Calculated properties

Compound, Space group, System, Functional, Remark, Result, measured
D019 Fe3Ga, P63/mmc, spins 120° order, DFT (LDA), -, net spin moment 0.00 μ_B/atom, -
Li2ZnGeSe4, I-42m, -, DFT-HSE06, -, theoretical direct band gap 2.322 eV, "Li2ZnGeSe4 (monoclinic, Pc): band gap 1.86 eV"
Rb3NbSe2Te2, Fmm2, -, DFT-r2SCAN, -, formation energy from the elements -1.17 eV/atom, -
SrNi2In2, "C2/m, no. 12", -, DFT-PBEsol, without LO-TO splitting, highest optical phonon frequency at Γ 232 1/cm, -
LaLu3As4, "Cmmm, no. 65", -, DFT-r2SCAN, -, atomic volume 24.7 Å3/atom, -
MnAu6Ag2, "C2/m, no. 12", "biaxial ε∥ = -2.4%, (100) plane", DFT-PBEsol, -, net spin moment 0.47 μ_B/atom, -
VCo2Pb, Fm-3m, -, HSE12s, -, theoretical energy gap 0.00 eV, -
YScGa2N4, "I-4m2, no. 119", -, DFT-HSE06, -, atomic volume 11.4 Å3/atom, -
Hf2N2Se, "P63/mmc, no. 194", -, SevenNet-0+D3(BJ) (machine-learned potential), -, formation energy from the elements -1.82 eV/atom, -
Hf2ZrTiN4, Pmmm, -, DFT-PBEsol, -, ΘD (elastic) 603.7 K, -
CaMg2Hf9N3, "P-3m1, no. 164", -, DFT-r2SCAN, -, theoretical energy gap 0.00 eV, -
C4H20Cl6Ir2O6, "P-1, no. 2", -, r2SCAN+D3(BJ)-ATM, doubtful, average electron effective mass 4.01 m₀, -
Mg3Hg4Se2Te5, "R3m, no. 160", -, DFT-r2SCAN, -, formation energy from the elements -0.63 eV/atom, -
BaAgCuSb2, P4/nmm, -, r2SCAN+rVV10+SOC, -, formation energy from the elements -0.59 eV/atom, -
NaH6PO6, "P212121, no. 19", -, DFT-HSE06, -, theoretical energy gap 7.24 eV, -
18R-SnSe2, R-3m, at 2 GPa, HSE06+D3(BJ), -, theoretical direct band gap 1.485 eV, SnSe2 (P-3m1) at ambient pressure: smallest direct gap 1.62 eV (optical measurement)
C5H8F4N2O, C2/c, -, r2SCAN+D3(BJ), -, shortest C–X distance (X in the first shell) 1.091 angstrom; distance from carbon to the furthest atom in its first coordination sphere 1.544 angstrom, -
L12 VRh3, -, "biaxial ε∥ = +1.6%, (001) plane", DFT-PBEsol, -, average band velocity magnitude at EF 4.735 10⁵ m/s; strain energy Es 9.490 meV atom⁻¹; mean in-plane stress (negative in compression) 7.123 GPa, -
Lu2Si2O7, C2/m, +1.12% shear strain between [001] and [010], vdW-DF-cx, -, theoretical direct band gap 4.719 eV, "unstrained Lu2Si2O7 (C2/m): optical gap 7.15 eV (10 K, exciton peak in synchrotron VUV luminescence excitation)"
Pb2SnHgS4, "P2/m, no. 10", -, MACE-MPA-0 (machine-learned potential), without LO-TO splitting, highest optical phonon frequency at Γ 232 1/cm, -
Sr2LaRuO6, P-1, on the lattice of Ba2LaRuO6, DFT-HSE06, -, theoretical energy gap 2.28 eV, -
CoPtPdNi5, "P4/mmm, no. 123", -0.5% strain applied along the [110] axis, DFT-PBEsol, -, net spin moment 0.70 μ_B/atom, -
Mo3Pt5, "Pmm2, no. 25", "[100] axis strained by +3.6%, remaining dimensions unchanged", DFT-r2SCAN, -, mean distance to the closest neighbouring atom 2.654 angstrom; shortest Pt–X distance (X in the first shell) 2.687 angstrom; distance from platinum to the furthest atom in its first coordination sphere 2.958 angstrom, -
Zn2RhAl3, "R-3m, no. 166", 10 GPa, DFT-PBEsol, -, density of electronic states g(E) within roughly 0.2 eV on either side of the Fermi level 0.277 states/eV per atom; Hill-averaged shear modulus GH 63.87 GPa; Young's modulus (Voigt–Reuss–Hill average) 167.9 GPa; elastic stiffness c11 219.8 GPa; elastic stiffness c12 79.36 GPa; elastic stiffness c13 125.4 GPa, -
BaPdZn3, Pm-3m, -, SG4, -, atomic volume 22.9 Å3/atom, -
C10H10O4S2, "P-1, no. 2", 2 GPa, rVV10, -, atomic volume 9.0 Å3/atom, "C10H10O4S2 (P-1) at ambient pressure: volume 10.29 Å³/atom (296 K, diffraction)"
Ta5Ru, "C2/m, no. 12", -, MACE-MPA-0 (machine-learned potential), -, lowest optical phonon frequency at Γ (imaginary shown as negative) 110.2 1/cm, -
MgHgZnSe3, Imm2, on the lattice of MgHgZnS3, DFT (LDA), -, theoretical direct band gap 1.145 eV, -
ZnMoN2, "P-3m1, no. 164", -, DFT (LDA), -, density of electronic states g(E) within roughly 0.4 eV on either side of the Fermi level 0.341 states/eV per atom, -
RbKAgP, "P21/m, no. 11", -, SevenNet-l3i5 (machine-learned potential), -, atomic volume 31.2 Å3/atom, -
TiRhCu4, F-43m, -, r2SCAN-L, -, density of electronic states g(E) within roughly 0.2 eV on either side of the Fermi level 0.765 states/eV per atom, -
high-temperature hexagonal BaAl2O4, -, -, PBE0, -, theoretical energy gap 6.34 eV, "BaAl2O4 (P63): optical gap 6.5 eV (roughly, at 10 K, by ultraviolet excitation spectroscopy, on a powder)"